formula, symmetry, case, functional, remark, result, measured
ZrBr₄, P2/c, -, DFT-LDA, "doubtful: the pseudopotential, basis or grid may have caused an error", effective mass of electrons 2.57 mₑ, -
Pd, Fm-3m, -, DFT (PBE), -, stiffness matrix element C44 63.81 GPa; Poisson's ratio (Voigt–Reuss–Hill average) 0.381; polycrystalline longitudinal sound velocity 4.426 km/s; transverse acoustic velocity vT in polycrystalline form 1.938 km/s; Debye temperature derived from elastic moduli 262.5 K, "C44 = 71.7 GPa (single crystal, 300 K, adiabatic), Poisson's ratio = 0.39 (fcc, 298 K, annealed), longitudinal speed of sound = 4372 m/s (polycrystal, 293 K), transverse speed of sound = 2.005 km/s (cubic, 0 K), Debye temperature = 274 K (low-temperature value)"
InBNP, P6̄m2, -, rVV10, without LO-TO splitting, highest-frequency Γ mode without LO–TO splitting 718 cm^-1, -
MgCdZn2Te4, P3m1, -, MACE-MPA-0 (machine-learned potential), -, mean atomic volume 32.8 Å³/atom, -
Ni8GeSi7, Pm, +1% biaxial strain in the (100) plane, DFT (PBEsol), -, density of states within about 0.4 eV of the Fermi energy 0.273 states/eV per atom; energy relative to the unstrained structure 2.262 meV atom⁻¹; average of the two in-plane principal stresses (tension taken as positive) 2.966 GPa, -
Rb₃Cl₂Br, P6̄m2, +2.4% [0001] uniaxial strain, PBE+D3(BJ), -, calculated electronic band gap 4.12 eV, -
antifluorite K₂Se, -, -, vdW-DF-cx, -, calculated electronic band gap 2.26 eV, -
ordered In₀.₇₅Ga₀.₂₅, Cmmm, at a pressure of 3 GPa, DFT (PBEsol), -, frequency of the lowest Γ-point optical mode (negative values denote imaginary frequencies) 36.85 cm^-1, -
VSnS₄, Cmmm, -, SevenNet-0 (machine-learned potential), without LO-TO splitting, highest-frequency Γ mode without LO–TO splitting 328 cm^-1, -
calcite-type ScBO3, R-3c, -, SevenNet-l3i5 (machine-learned potential), -, mean atomic volume 10.3 Å³/atom, volume = 9.93 Å³/atom (diffraction)
ReMoSe₃S, -, isolated sheet, DFT (PBEsol), -, mean nearest-neighbour distance 2.456 Å; vertical distance between the top and bottom atoms 3.590 Å; a-axis length 3.162 Å; lattice parameter b 5.582 Å; average Re-site bond length (6 nearest neighbors) 2.471 Å, -
ordered CdTe₀.₅Se₀.₅, -, isolated sheet, DFT (PBE), -, E_vac − EF 4.71 eV, -
Mo₃IrO₈, R3̄, biaxially strained by -2.4% in the (0001) plane, DFT (PBE), -, strain along the (0001) plane normal 1.704 %, -
LiSe₂O₂Cl, Imm2, lattice parameters set to LiS₂O₂Cl values, PBE+D3(BJ), without LO-TO splitting, highest-frequency Γ mode without LO–TO splitting 807 cm^-1, -
Ba₂InSbSe₅, Cmc2₁, "uniaxially strained by +2.25% along [001], zero transverse strain", DFT (PBEsol), -, energy relative to the unstrained structure 2.307 meV atom⁻¹; axial stress under uniaxial loading (tensile positive) 1.167 GPa, -
NbWCP, Pmma, -, PET-MAD-S 1.6 (machine-learned potential), -, bulk elastic modulus 221 GPa, -
GaAl₅As₆, Cm, +1% [100] uniaxial strain, DFT (PBE), -, first-shell Ga bond distance (max.) 2.513 Å; strain averaged over the two transverse directions -0.252 %, -
ordered Sn₀.₄Si₀.₆C, Cm, -, DFT (PBE), doubtful, direction-averaged hole mass mh (harmonic mean) 0.605 mₑ, -
H₂ZnSO₅, P1̄, biaxially strained by -1.2% in the (100) plane, mBJ, doubtful: the differences between the cells may be largely numerical noise or rounding, effective mass of electrons 0.57 mₑ, -
ordered Ge₀.₅Si₀.₅O₂, C2, biaxially strained by +0.75% in the (001) plane, DFT (PBEsol), -, mean atomic volume 16.0 Å³/atom, -
BiInSe₂Te, R3m, -, PBEsol+D3, without LO-TO splitting, highest-frequency Γ mode without LO–TO splitting 177 cm^-1, -
Nb₂BAs, P6₃/mmc, -, MACE-MPA-0 (machine-learned potential), -, bulk elastic modulus 203 GPa, -
AuInSeTe, P3m1, at a pressure of 2 GPa, HSE06 hybrid DFT, -, calculated electronic band gap 0.00 eV, -
SrPbNd₄O₈, Amm2, -, HSE06 hybrid DFT, doubtful, calculated electronic band gap 3.96 eV, -
BiSbSe2Te, -, sheet, DFT (PBE), -, electron affinity (EA) 4.84 eV, -
TiF₃, -, "isolated sheet, -1% in-plane biaxial strain", r2SCAN meta-GGA, -, "max. atomic spin moment ms 0.906 μ_B; energy relative to the unstrained structure 2.008 meV atom⁻¹; average in-plane stress σ2D (+ tensile, − compressive) -0.615 N/m", -
TaTiN₂, P6̄, lattice parameters set to TaVN₂ values, LAK, -, density of states within about 0.4 eV of the Fermi energy 0.327 states/eV per atom, -
MnZnS2, Cm, +1.5% biaxial strain in the (001) plane, PET-OMat-S (machine-learned potential), -, mean atomic volume 21.6 Å³/atom, -
B2 NbRu, Pm-3m, -, LDA+SOC, -, density of states within about 0.2 eV of the Fermi energy 1.532 states/eV per atom; average Fermi velocity 3.276 10⁵ m/s, -
ordered GaTe₀.₅Se₀.₅, -, isolated sheet, DFT (PBE), without LO-TO splitting, highest-frequency Γ mode without LO–TO splitting 284 cm^-1, -
otavite (CdCO3), R-3c, +4.5% biaxial strain in the (0001) plane, DFT (PBEsol), -, direction-averaged hole mass mh (harmonic mean) 1.683 mₑ; energy relative to the unstrained structure 23.27 meV atom⁻¹; average of the two in-plane principal stresses (tension taken as positive) 7.375 GPa, -
CrCl₃, -, isolated sheet, DFT (PBE), -, ionization potential (IP) 6.71 eV, -